compound & symmetry & case & lab value & method & remark & result \\
\hline
L12 HfRh₃(111) slab & - & 11.2 Å film & - & rev-vdW-DF2 & doubtful: it includes the strain energy of another functional's geometry & E_surf 2.50 J m-2 \\
HfSeS & #164 & I-on-Se substitution (site 1 of 2), 1 in 16 & - & PBE+rVV10L & doubtful & total spin magnetic moment of the cell 0.217 Bohr magnetons; highest spin magnetic moment among all atomic sites 0.032 Bohr magnetons \\
3R-molybdenum(IV) telluride & - & sheet, 1 layer & bulk MoTe2 (P63/mmc): smallest direct gap = 1.03 eV (room-temperature photoluminescence) & rVV10 & - & theoretical min. direct gap 1.026 eV \\
Sc₂Ge₂Te₅ & #164 & Sb-on-Te substitution (next to 3 Sc), 1 in 20 & - & PET-OMat-S (machine-learned potential) & doubtful: it includes the strain energy of another functional's geometry & substitutional energy 1.95 eV \\
umangite (Cu₃Se₂) & - & (100) facet, 12.5 Å film & - & r2SCAN & - & N(E) within ~0.2 eV of EF 0.681 states/eV per atom \\
BiSb₃SeTe₅ & #8 & - & - & PBE+D3(BJ) & - & unit-cell edge length a 20.04 Å; b-axis lattice constant 4.260 Å; unit-cell edge length c 7.372 Å; theoretical density 6.866 g/cm3; mean nearest-neighbor separation 2.967 Å; lattice angle β of the conventional cell 97.11 ° \\
HgIn2Se4 & C2 & - & HgIn2Se4 (defect chalcopyrite, I-4): density = 6.3 g/cm³ & r2SCAN & - & unit-cell edge length a 8.408 Å; b-axis lattice constant 11.66 Å; unit-cell edge length c 5.946 Å; theoretical density 6.008 g/cm3; mean nearest-neighbor separation 2.621 Å; average distance from In to its 4 nearest neighbors 2.611 Å \\
CuAlSnO₄ & #74 & - & - & r2SCAN+D3(BJ) & - & highest spin magnetic moment among all atomic sites 0.072 Bohr magnetons \\
HgP₄(010) slab & #14 & 7.8 Å film & - & r2SCAN & - & ionization potential 5.08 eV \\
Hf2ZrTiO8 & I-42m & neutral Hf vacancy, 24-atom cell & - & PBE & - & total spin magnetic moment of the cell 1.999 Bohr magnetons; highest spin magnetic moment among all atomic sites 0.531 Bohr magnetons \\
TiCuAl₄ & #65 & Fe-on-Cu substitution, 1 in 4 & - & r2SCAN & - & N(E) within ~0.4 eV of EF 0.431 states/eV per atom \\
Hg₆SeTe₅(010) slab & #8 & 20.5 Å film & - & PBEsol & - & electron affinity (EA) 4.82 eV \\
Ge2BiSb3Te8 & Pm & - & - & rev-vdW-DF2 & doubtful: the gap is so narrow that the bands may be inverted & electron effective mass 0.12 m_e \\
Zr4CN3 & Pm-3m & - & - & PBE & - & N(E) within ~0.4 eV of EF 0.280 states/eV per atom \\
Zn₄Te₃Se & #215 & - & - & Stillinger-Weber (force field) & - & V/N 26.9 Å^3/atom \\
Pb₂SSe(112̄0) slab & #166 & 8.6 Å film & - & r2SCAN & - & electron affinity (EA) 3.37 eV \\
wurtzite indium monoantimonide(112̄0) slab & - & 4.7 Å film & - & PBE & - & E_surf 0.27 J m-2 \\
InAlN₂(112̄0) slab & #156 & 10.0 Å film & Al0.5In0.5N (alloy, wurtzite, P63mc): optical gap = 2.56 eV (film, sputtered on sapphire, degenerate n-type 10^20-10^21 cm-3, Burstein-Moss shifted) & LDA & - & theoretical min. direct gap 1.043 eV \\
In₂Al₃As₅(112̄0) slab & #160 & 4.1 Å film & - & PBEsol & - & E_surf 0.55 J m-2 \\
SrPb(010) slab & #63 & 18.6 Å film & - & r2SCAN & - & theoretical band gap 0.00 eV \\
delta-GaSe & P63mc & - & GaSe (P63mc): band gap = 2.3 eV (film, 3 layers, 77 K, scanning tunnelling spectroscopy) & HSE06@PBE & - & theoretical min. direct gap 1.688 eV \\
alpha-diplatinum silicide & - & Pd-on-Pt substitution, 1 in 16 & - & PBEsol & - & substitutional energy 0.08 eV \\
MnP-type NiSi & Pnma & (001) surface, 11.0 Å film & - & r2SCAN & - & E_surf 2.06 J m-2 \\
TaNbAsP(010) slab & #44 & 3.4 Å film & - & PBEsol & - & E_vac − EF 4.98 eV \\
SnGe₂Si₃N₈ & #6 & neutral Si-site vacancy (site 1 of 3), 28-atom cell, from the pure elements & - & LDA & doubtful: it includes the strain energy of another functional's geometry & defect formation energy 7.66 eV \\
InAlAsP(112̄0) slab & #156 & 8.2 Å film & - & HSE06@PBE & - & electron affinity (EA) 3.47 eV \\
ZrTiSi₄ & #11 & - & - & PBE & - & N(E) within ~0.4 eV of EF 0.284 states/eV per atom \\
TaB (tantalum monoboride) & #225 & (001) facet, 11.5 Å film & TaB (Cmcm): work function = 2.89 eV & PBE & - & E_vac − EF 4.93 eV \\
Fe₂Ni₃(100) slab & #12 & 10.7 Å film & - & PBEsol & - & N(E) within ~0.2 eV of EF 1.007 states/eV per atom; degree of spin polarisation around EF -67.55 %; highest spin magnetic moment among all atomic sites 2.879 Bohr magnetons \\
In₂TeSe & #160 & sheet, 1 layer & - & PBE+D3(BJ) & - & ΔEf -0.28 eV atom⁻¹ \\
Nb₂WMo & #10 & Sc-on-Nb substitution, 12.5% Sc & - & PBE & - & unit-cell edge length a 2.810 Å; b-axis lattice constant 4.553 Å; unit-cell edge length c 5.378 Å; ⟨d⟩ from the doped site to its 8 NNs 2.838 Å; relative change in volume per atom 0.751 % \\
Ga₆TeSe₃S₂ & #8 & sheet, 3 layers & - & HSE06@PBE & doubtful & electron affinity (EA) 4.26 eV \\